Simulation summary

At the revTPSS level, HfZrTi2S8 (P3m1, trigonal) (-3% uniaxial strain along [11-20], other dimensions held) (remark: doubtful: the gap is so narrow that the bands may be crossed or inverted) shows a calculated energy gap of 0.14 eV.
According to SCAN, Hg3SSe2 (P3m1, trigonal) (-0.8% uniaxial strain along [11-20]) has a calculated energy gap of 0.00 eV.
At the HISS+SOC level, WRu3N4 (P3m1, trigonal) (on the lattice of WMo3N4) shows a calculated energy gap of 0.00 eV.
At the hybrid DFT (HSE06) level, InPOS3 (P1) (on the lattice of GaPOS3) shows a calculated energy gap of 3.62 eV.
At the hybrid DFT (HSE06) level, Mg8Te7O (P3m1, trigonal) shows a calculated energy gap of 1.58 eV.
According to LAK, Al4PAs3 (Amm2, orthorhombic) (at 2 GPa) has a calculated energy gap of 2.00 eV.
According to DFT (PBEsol), NaLi2Sb (R3m) has a calculated energy gap of 0.54 eV.
At the hybrid DFT (HSE06) level, InGaAl2N4 (R-3m) (at 5 GPa) shows a calculated energy gap of 3.55 eV.
According to hybrid DFT (HSE06), CoPdSi2 (Pmc2_1, orthorhombic) has a calculated energy gap of 0.00 eV.
At the HSEsol level, AuAgIn4 (P4/mmm, tetragonal) shows a calculated energy gap of 0.00 eV.
At the DFT (r2SCAN) level, CaNiZn4 (P-6m2) shows a calculated energy gap of 0.00 eV.
At the evGW@r²SCAN level, K2HfCl2I4 (C2/m, monoclinic) (+2.4% uniaxial strain along [001]) shows a calculated energy gap of 5.09 eV.
According to PBEsol+SOC, Y3OsZn2 (P4/mmm, tetragonal) has a calculated energy gap of 0.00 eV.
According to PBEsol+DMFT, Zr2RhP (Amm2, orthorhombic) has a calculated energy gap of 0.00 eV.
At the B3PW91 level, AuS (C2/m, monoclinic) (-2.25% biaxial strain in the (100) plane, other dimensions held) shows a calculated energy gap of 1.84 eV.
At the PBEsol+SOC level, TiAlH6 (R-3, rhombohedral) shows a calculated energy gap of 0.00 eV.
As measured, unstrained BaTiO3 (P4mm) has a band gap of 3.2 eV. According to hybrid DFT (HSE06), rhombohedral BaTiO3 (+0.5% uniaxial strain along [11-20]) has a calculated energy gap of 3.74 eV.
According to hybrid DFT (HSE06), NbMn (Pm-3m) has a calculated energy gap of 0.00 eV.
According to GW (G0W0@r²SCAN), CoAsO4 (C2/m, monoclinic) (at 2 GPa) has a calculated energy gap of 3.09 eV.
When LaCoO3 (rhombohedral distorted perovskite, R-3c) is measured, the band gap is 0.6 eV. At the hybrid DFT (HSE06) level, LaCoO3 (Imma, orthorhombic) (remark: doubtful) shows a calculated energy gap of 2.61 eV.
At the hybrid DFT (HSE06) level, Tl2PdHgF6 (C2/m, monoclinic) shows a calculated energy gap of 2.98 eV.
At the OFR2 level, SrPdH6 (R-3m, rhombohedral) shows a calculated energy gap of 1.93 eV.
Experiment gives NaCl (Fm-3m) a band gap of 8.6 eV (298 K). At the DFT (PBEsol) level, NaCl (P4_2/mnm, tetragonal) shows a calculated energy gap of 4.83 eV.
According to hybrid DFT (HSE06), KAgCl2 (R-3m, rhombohedral) has a calculated energy gap of 4.94 eV.
At the M06-SX level, Ga4P3Sb (I-42m, tetragonal) shows a calculated energy gap of 1.64 eV.
According to hybrid DFT (HSE06), β1-Cu3Al (Fm-3m) (+1% biaxial strain in the (111) plane) has a calculated energy gap of 0.00 eV.
At the HISS level, Hf2VS3Se3 (P3m1, trigonal) shows a calculated energy gap of 0.20 eV.
According to hybrid DFT (HSE06), CuAg2SnSe4 (I-4, tetragonal) has a calculated energy gap of 0.00 eV.
As measured, unstrained ZnTiO3 (R-3) has a band gap of 3.1 eV. According to mTASK, LiNbO3-type ZnTiO3 (-4.5% uniaxial strain along [0001], other dimensions held) has a calculated energy gap of 3.93 eV.
Measurements on unstrained AgAlO2 (R-3m) find an optical gap of 3.6 eV (powder, diffuse reflectance). At the r²SCAN0 level, delafossite AgAlO2 (R-3m, rhombohedral) (+1.6% biaxial strain in the (0001) plane, other dimensions held) shows a calculated energy gap of 3.84 eV.
According to DFT (r2SCAN), Ga2AlPSb2 (P3m1, trigonal) (+1.5% uniaxial strain along [1-100], other dimensions held) has a calculated energy gap of 0.00 eV.
At the r²SCAN0+SOC level, Zn4SSe2Te (I-42m, tetragonal) (-1% uniaxial strain along [001]) shows a calculated energy gap of 3.25 eV.